First-principles data

Mg2NCl [R-3m] / r2SCAN / density ρ: 2.935 g/cc / mean nearest-neighbour distance: 2.292 angstrom / lattice parameter a: 3.289 angstrom / c: 17.77 angstrom / average nearest-neighbor distance at the 3-coordinate Mg site: 2.145 angstrom [observed: a = 3.299, c = 17.857 Å (powder X-ray diffraction)]
ordered MnAu5Al0.5In0.5 [I4/mmm], opposite spins on successive (101) layers / AM05 / total magnetic moment per atom: 0.00 μB/atom
RhTi4Al5 [P4/mmm] / BEEF-vdW / E_form: -0.53 eV atom⁻¹
ZrPt5Ag2 [I4/mmm] / EAM (force field) / average volume per atom: 16.3 Å^3/atom
intermetallic CoPd5 [Cmmm], ↑↑↓ spin order / r2SCAN-L / total magnetic moment per atom: 0.23 μB/atom
Nb3CoNi2Si3 (niobium cobalt nickel silicide) [P3m1], biaxially strained by +0.5% in the (0001) plane / PBEsol / average volume per atom: 14.8 Å^3/atom
intermetallic Y2Ag2In3 [C2/m] / vdW-DF3-opt2 (remark: doubtful: it includes the strain energy of another functional's geometry) / E_form: -0.37 eV atom⁻¹
GeFBr [P21/m] / rVV10 / electron effective mass m*: 0.33 mₑ
CuAg6Sb2 (copper silver antimonide) [P-62m] / AM05 (remark: doubtful: it includes the strain energy of another functional's geometry) / E_form: 0.18 eV atom⁻¹
FePtSe (iron platinum selenide) [P-3m1], keeping the FeNiSe lattice / SOGGA / calculated band gap: 0.00 eV
WOs3P6Sb2 [Cm] / OFR2 / DOS near E_F (about ±0.4 eV): 0.339 states/eV per atom
wurtzite ZnS, wurtzite starting geometry / evGW@r2SCAN / calculated band gap: 4.02 eV [observed: band gap = 3.91 eV (2H, 2 K, gap at Gamma)]